Crystal; Symmetry; System; Theory; Remark; Cell volume per atom [Å3/atom]; measured
tetragonal CoGaAl; P42/mmc, No. 131; under uniaxial strain of +3% in the [001] direction; TM; -; 14.6; -
triclinic BaSbH; P1, No. 1; (010) biaxial strain, ε = -3%; SevenNet-0 (machine-learned potential); -; 28.8; -
HgMg2ZnTe4; Pmm2; -; PBEsol; -; 32.1; -
orthorhombic WCo5Pd2; Fmmm, No. 69; -; MACE-MPA-0 (machine-learned potential); -; 12.6; -
orthorhombic Mn3Pt4Ni4; Immm, No. 71; (001) biaxial strain, ε = -2.25%; PBEsol; not the ground state; 12.4; -
beta-tellurium(IV) oxide; -; under an applied pressure of 4 GPa; HSE06+D3; -; 14.1; TeO2 (Pbca) at ambient pressure: volume = 15.36 Å³/atom (diffraction)
orthorhombic YAgAl; Imm2, No. 44; -; HSE12s; -; 21.8; -
wurtzite-stannite CZGeS; Pmn21, No. 31; -; PBEsol; -; 18.3; -
tetragonal YNi4Si6; I-42m, No. 121; -; PBEsol; -; 13.9; -
rhombohedral Ba3FeRuO8; R3m, No. 160; -; r2SCAN; -; 16.0; -
orthorhombic Sn3Si; Imm2, No. 44; under an applied pressure of 1.5 GPa; r2SCAN; -; 30.2; -
monoclinic Ni2AgS4; P2/m, No. 10; (001) biaxial strain, ε = -0.8%; r2SCAN; -; 16.9; -